Computed values

compound	experiment	method	unit-cell parameter a [Å]
ZnSc2S4 thiospinel	a = 10.481 Å (cubic spinel, powder X-ray diffraction)	r2SCAN+rVV10	10.456